First-principles data

With r2SCAN, we obtain for BaBiPO6 in P312 an elastic stiffness constant C$_{33}$ of 125.3 GPa, an elastic stiffness constant C$_{44}$ of 36.09 GPa, a ν$_{VRH}$ of 0.319, a polycrystalline longitudinal elastic wave velocity v$_{l}$ of 5.184 km/s, a v$_{t}$ (polycrystal) of 2.672 km/s and an elastic-constant Debye temperature T$_{D}$ of 364.1 K.
Calculations on C$_{3}$S$_{8}$ in P-1 with LDA yield a volume of 18.3 Å³ per atom. When it is measured, the volume is 20.98 Å³/atom (diffraction).
With r2SCAN, we obtain for Hf$_{3}$TiC$_{2}$S$_{2}$ in P-3m1 (biaxially strained by +2.4% in the (0001) plane, cell otherwise fixed) (remark: doubtful) an E$_{strain}$ of 21.15 meV atom⁻¹.
With PBEsol, we obtain for BaGe4O9 in P321 (+0.8% biaxial strain in the (11-20) plane) a min. optical phonon freq. at Γ (imag. as negative) of 47.84 cm⁻¹, an average ε$_{∞}$ of 3.539 and a long-wavelength index of refraction (isotropic average) of 1.881. Experimentally, unstrained BaGe4O9 (P321) has a refractive index of 1.783 (at 589 nm, along c, polarizing microscope).
Calculations on Co$_{3}$Cu$_{5}$ in P4/mmm with r2SCAN (remark: without LO-TO splitting) yield a highest-frequency Γ mode without LO–TO splitting of 269 cm⁻¹.
With PET-MAD-S 1.6 (machine-learned potential), we obtain for Cu$_{2}$AuGaSe$_{4}$ in I-42m a volume of 22.3 Å³ per atom.
With MGGAC, we obtain for Ti$_{2}$Si in Cmcm a DOS near E$_{F}$ (about ±0.2 eV) of 0.852 states/eV per atom.
Calculations on Ba$_{2}$HfFeO$_{6}$ in Fm-3m with rMS-RPBEl yield a net magnetic moment μ of 0.20 Bohr magnetons per atom.
With BEEF-vdW, we obtain for Mo$_{2}$FePt$_{9}$ in P4/mmm a volume of 15.6 Å³ per atom.
Calculations on La3FeO6 in Cmc21 (spins ferromagnetic) with HSE06 yield a net magnetic moment μ of 0.50 Bohr magnetons per atom.
With SCAN+rVV10, we obtain for Ag$_{5}$Cu$_{3}$ in I4mm a heat of formation of 0.08 eV/atom.
With PBEsol, we obtain for ZrNbSi$_{2}$Sb$_{2}$ in P4mm a heat of formation of -0.60 eV/atom.